With PET-OMAD-S (machine-learned potential), we obtain for La2Si3Y2 in P-6m2 (1.5 GPa) a mean atomic volume of 29.7 A^3/atom.
Calculations on Ca2F2O in Cmmm (3 GPa) with DFT-r2SCAN yield a calculated minimum direct band gap of 3.913 eV.
With rev-vdW-DF2, we obtain for B2NP in P-6m2 (remark: without LO-TO splitting) a top zone-centre optical mode of 1334 cm⁻¹.
Calculations on HfN8Si5 in Pm (constrained to the GeSi5N8 lattice) with DFT (LDA) yield a calculated bandgap of 3.02 eV.
With DFT (LDA), we obtain for F6NiPt in R-3 (-0.75% (0001) biaxial strain) a mean atomic volume of 10.9 A^3/atom. When unstrained F6NiPt (R-3) is measured, the volume is 12.00 Å³/atom (diffraction).
With DFT (LDA), we obtain for a 2D form of plumbous iodide (PbI2) a CBM depth below vacuum of 4.00 eV.
Calculations on AlFeLa2O6 in Fm-3m (6 GPa) with DFT-PBEsol (remark: doubtful: the cells may be in different spin or electronic states, so their differences needn't come from the stated change) yield an electronic density of states near the Fermi level (within about 0.2 eV) of 0.689 states/eV per atom, a spin polarization near the Fermi level of -19.46 % and a maximum site-projected spin moment of 2.749 Bohr magnetons.
With DFT-PBE, we obtain for C15 TaV2 in Fd-3m (-0.75% uniaxial strain along [001]) a ΔE vs. the undeformed cell of 0.297 meV/atom and a stress along the uniaxial loading direction (positive for tension) of -0.914 GPa.
With revPBE, we obtain for AlO6Sc3 in R3 (remark: doubtful: it includes the strain energy of another functional's geometry) an enthalpy of formation of -3.18 eV atom⁻¹.
With DFT-PBE, we obtain for InCu2AuSn2 in I4mm an enthalpy of formation of 0.00 eV atom⁻¹.
Calculations on Al5InN5P in P3m1 with DFT-PBE yield a mean atomic volume of 13.0 A^3/atom.
Calculations on ordered Ge0.5Si2.5N4 in Pm (-4.5% (001) biaxial strain) with DFT-PBE yield a calculated minimum direct band gap of 4.056 eV.